Calculated properties

Q: What does DFT-HSE06 give for TiSiN2O (Cc)?
A: The computed energy band gap is 3.81 eV.

Task: estimate the PBE+D2 result for the (1 1 0) ordered Cd0.5Zn0.5Te surface (I-42d) (film 8.9 angstroms in thickness).
Answer: computed energy band gap 1.66 eV

Q: What does rev-vdW-DF2 give for Hf3SeS5 (P31m)?
A: The computed energy band gap is 0.87 eV.
Measurements on Hf3SeS5 (alloy, P-3m1) find a band gap of 1.73 eV (300 K, optical absorption edge).

Task: estimate the DFT-PBE result for the (1 0 0) MoIrCuAl6 surface (I4mm) (film 4.0 angstroms in thickness).
Answer: computed energy band gap 0.00 eV